Calculations on CuBiS2 (P3m1) with rev-vdW-DF2 yield a mean atomic volume of 23 A^3/atom. In experiments on CuBiS2 (Pnma), the volume is 21.85 Å³/atom (diffraction).